First-principles data

DFT (LDA) predicts that magnesium sulfide (F-43m, no. 216) has a computed Eg of 3.37 eV.

PBE+D3 gives MgO3Zn2 (Imm2, no. 44) (under 15 GPa) a computed Eg of 1.71 eV. Experimentally, MgO3Zn2 (alloy, P63mc) has a band gap of 3.99 eV (film, optical transmission).

hybrid DFT (HSE06) gives a 2D form of HfSSe a computed Eg of 1.36 eV.

PBE0@PBE predicts that ordered AgCl0.25I0.75 (P3m1, no. 156) (under uniaxial strain of +2% in the [11-20] direction) has a computed Eg of 2.83 eV.

LDA (VWN) gives In2N3Y (C2/c, no. 15) (-4.5% (001) biaxial strain) a computed Eg of 1.18 eV.

DFT (r2SCAN) gives ordered Ge0.125Si0.875C (P3m1, no. 156) (under uniaxial strain of +2% in the [0001] direction) a computed Eg of 2.20 eV.

RPBE predicts that Mn2PtNi (Pmmm) (remark: doubtful) has a computed Eg of 0.00 eV.

vdW-DF-C09 gives MoReS2Se2 (P3m1) a computed Eg of 0.00 eV.

hybrid DFT (HSE06) predicts that ordered Si0.125Ge0.875 (P-43m, no. 215) has a computed Eg of 0.69 eV.

HSEsol predicts that ScBa2Au3O7 (Pmmm) (at 8 GPa) has a computed Eg of 0.00 eV.

r2SCAN0 predicts that O5TaV (Pm, no. 6) has a computed Eg of 2.89 eV.

DFT-PBEsol predicts that Fe2GaInO6 (P-3m1, no. 164) (ISPIN = 1) has a computed Eg of 0.00 eV.

RPBE gives CdHg2Te8Zn5 (Pm, no. 6) a computed Eg of 0.79 eV.

HSEsol predicts that ordered InP0.5As0.5 (R3m, no. 160) has a computed Eg of 0.46 eV.

TPSS predicts that LaO6Pb2Ta (C2/m, no. 12) has a computed Eg of 1.91 eV.

DFT (r2SCAN) gives FeMnNi2P2 (Pmn21, no. 31) (under uniaxial strain of +2% in the [100] direction) a computed Eg of 0.00 eV.